First-principles data

Calculations on BaHfV2O8 in C2/m, No. 12 with DFT (r2SCAN) yield a formation energy of -3.1 eV/atom. With hybrid DFT (HSE06), we obtain for LiSr2AgTe2F2 in P-4m2, No. 115 a formation energy of -2.3 eV/atom. With DFT (r2SCAN), we obtain for Zr5Al4 in P6_3/mcm, No. 193 a formation energy of -0.5 eV/atom. Experimentally, it has a formation enthalpy of -468 kJ/mol (Knudsen effusion). With r2SCAN+U+rVV10, we obtain for Ag2MnTeO6 in Imma a formation energy of -1.1 eV/atom. Calculations on B6P (boron subphosphide) in R-3m, No. 166 with HSE06+D3 yield a formation energy of -0.3 eV/atom. Experimentally, it has a formation enthalpy of -129.7 kJ/mol, or -0.19204 eV/atom (298 K, from white phosphorus; uncertainty up to 25 kcal/mol; assumed Debye temperature used, vapour equilibrium). Calculations on TeO3 (tellurium trioxide) in Cmcm, No. 63 with hybrid DFT (HSE06) yield a formation energy of -0.8 eV/atom. Measurements on TeO3 (R-3c) find a formation enthalpy of -348 kJ/mol, or -0.902 eV/atom (298 K). With DFT (PBEsol), we obtain for KLaTh2Te4 in R-3m, No. 166 a formation energy of -1.2 eV/atom. With r2SCAN+rVV10, we obtain for CsInB2N2 in P-6m2, No. 187 (spin polarisation off) a formation energy of -1.0 eV/atom. Calculations on CsHf2Zr3N6 in P-3m1, No. 164 with DFT (r2SCAN) yield a formation energy of -1.7 eV/atom. Calculations on Li2Co3Al4 in I4/mmm, No. 139 with DFT (r2SCAN) yield a formation energy of -0.4 eV/atom. Calculations on Ti2BCl2 in R-3m, No. 166 with r2SCAN+rVV10 yield a formation energy of -1.5 eV/atom. With DFT (r2SCAN), we obtain for Ni4In3SnO12 in R3, No. 146 a formation energy of -1.4 eV/atom.